Computed values

| Compound | Space group | Functional | Result | observed |
|---|---|---|---|---|
| Y5Si3H | P6_3/mcm | r²SCAN | formation energy per atom -0.80 eV atom⁻¹ | - |
| BiPd2Pr5 | I4/mcm | r2SCAN+rVV10 | cell volume per atom 28.9 A^3/atom | - |
| Ru4Sc11 | Fm-3m | r²SCAN | plasma frequency anisotropy ωp,mid/ωp,max along the principal axes 1; α_sol (flat surface) 48 %; luminous transmittance in daylight (200 nm film) 0.00 %; −ε′/ε″ (555 nm) 0.00; optical reflectivity at a wavelength of 555 nm 51 %; 555 nm reflectivity contrast between light polarizations 0 points | - |
| Li2Si2O5 | Ccc2 | HSE06 | theoretical minimum vertical gap between the valence and conduction bands 7.23 eV; mass density 2.44 g/cm^3; energy relative to competing phases -3 meV atom⁻¹ | density = 2.454 g/cm³ (orthorhombic) |
| Ga2SrO4 | P2_1/c | Boltzmann equation in r2SCAN | fractional contribution of intermode tunnelling to κph at T = 300 K from the phonon Boltzmann equation in r2SCAN 30.47 %; mode-averaged phonon linewidth normalized by frequency at 300 K with the r2SCAN meta-GGA 2.6 % | - |
| Li2RbBO3 | Pnma | r2SCAN+rVV10 | bulk modulus 57 GPa | - |
| RbSbB2O6 | Pmn21 | HSE06 | cell volume per atom 13.5 A^3/atom | RbSbB2O6 (Cc): volume = 12.67 Å³/atom (293 K, diffraction) |
| chalcopyrite BeSiAs2 | I-42d | HSE06 | theoretical minimum vertical gap between the valence and conduction bands 1.65 eV; theoretical Eg^SOC 1.54 eV; mass density 4.12 g/cm^3; energy relative to competing phases -111 meV atom⁻¹ | - |